Simulation summary

Ni4Fe3 (C2/m, monoclinic), (100) in-plane biaxial strain of -2% by WC => average DOS within approximately ±0.2 eV of the Fermi level 0.953 states/eV per atom, spin polarization near the Fermi level -66.20 %, largest local spin magnetic moment μ_spin 2.690 Bohr magnetons
tantalum disulfide, two-dimensional crystal by PBE (remark: without LO-TO splitting) => highest Γ-point phonon frequency 365 1/cm
AgBiO2 (P21/m) by PBE (remark: doubtful: it includes the strain energy of another functional's geometry) => energy relative to the P4mm phase -235.9 meV atom⁻¹
IrAg2CuAl2 (P-4m2), at 12 GPa by PBEsol => (V − V_0)/V_0 -8.193 %
CoMnY2O6 (P-6m2, hexagonal), (11-20) in-plane biaxial strain of -1% by SevenNet-l3i5 (machine-learned potential) (remark: not the ground state) => average volume per atom 12.7 A^3/atom
ZrGeSi2O8 (P3m1, trigonal) by PBE0@PBE => calculated band gap E_g 6.70 eV
Al5InSb6 (P31m, trigonal), (10-10) in-plane biaxial strain of -2.4% by AM05 => calculated band gap E_g 0.68 eV
Hf3ZrSe8 (C2/m), +1% biaxial strain in the (100) plane by PET-OMat-S+D3(BJ) (machine-learned potential) => average volume per atom 24.7 A^3/atom
Mg2PbI6 (R3m, rhombohedral), -2.4% [0001] uniaxial strain by LDA => conduction-band effective mass 0.45 m_0
CoNiAl2 (P4/mmm), at 16 GPa by PBEsol => average volume per atom 10.7 A^3/atom
tantalum pentoxide (Cmmm, orthorhombic) by PET-MAD-S 1.6+D3(BJ) (machine-learned potential) => average volume per atom 13.7 A^3/atom; vs lab value: Ta2O5 (Pmmm): volume = 12.73 Å³/atom (diffraction)
Ni4GeSi3 (Pm, monoclinic), (010) in-plane biaxial strain of +2.4% by PBE (remark: doubtful) => total energy per atom referenced to zero strain 3.718 meV atom⁻¹
SrHfMn2Ga10 (Pmmm), +2.4% biaxial strain in the (001) plane by MACE-MPA-0 (machine-learned potential) => average volume per atom 18.9 A^3/atom
Bi2SbTe3 (P-3m1) by PET-OMat-S (machine-learned potential) => lowest optical-branch frequency at the BZ center (negative for an imaginary mode) 55.62 1/cm
rocksalt cerium phosphide by PBEsol => D_calc 6.100 g cm⁻³, avg. NN distance r_NN 2.856 Å, a-axis lattice constant 5.711 Å, average distance from the P site to its 6 nearest neighbors 2.856 Å; vs lab value: density = 5.56 g/cm³ (X-ray), a = 5.9 Å (NaCl type, structure type probable)
AuLiSb (P4/nmm, tetragonal), (100) in-plane biaxial strain of -1% by r2SCAN => average volume per atom 22.1 A^3/atom
Al8P3As5 (Pm), -3.6% uniaxial strain along [001], other dimensions held by MS2 => orientationally averaged effective hole mass (harmonic average) 0.334 m_0
copper(II) selenide (P4/nmm, tetragonal) by r²SCAN+D4 => average DOS within approximately ±0.2 eV of the Fermi level 0.667 states/eV per atom, mean carrier speed at the Fermi energy 4.592 10⁵ m/s
Pt3Ni12Al (P4/mmm) by PBE => ΔH_f -0.15 eV atom⁻¹
wurtzite AlN (P63mc), +2.25% shear strain between [1-100] and [0001] by PBEsol => avg. NN distance r_NN 1.888 Å, shortest center-to-vertex distance in the N coordination polyhedron 1.887 Å, first-shell N bond distance (max.) 1.904 Å
SnCdF6 (R-3, rhombohedral) by PBE (remark: without LO-TO splitting) => highest Γ-point phonon frequency 570 1/cm
aluminum fluoride (Pm-3m, cubic) by PET-MAD-S 1.6 (machine-learned potential) => polycrystalline longitudinal elastic wave velocity v_l 8.800 km/s, transverse acoustic velocity v_T in polycrystalline form 5.068 km/s, θ_D^el 739.1 K
SnGe2SiO8 (Pmmm, orthorhombic), (001) in-plane biaxial strain of +1.5% by MACE-MPA-0 (machine-learned potential) => total energy per atom referenced to zero strain 8.491 meV atom⁻¹, average in-plane normal stress (+ tensile, − compressive) 8.763 GPa
TiAs (Fm-3m), -4.5% biaxial strain in the (001) plane by PBE => D_calc 6.319 g cm⁻³, avg. NN distance r_NN 2.478 Å, shortest center-to-vertex distance in the As coordination polyhedron 2.478 Å, first-shell As bond distance (max.) 2.628 Å, (001) out-of-plane strain 1.268 %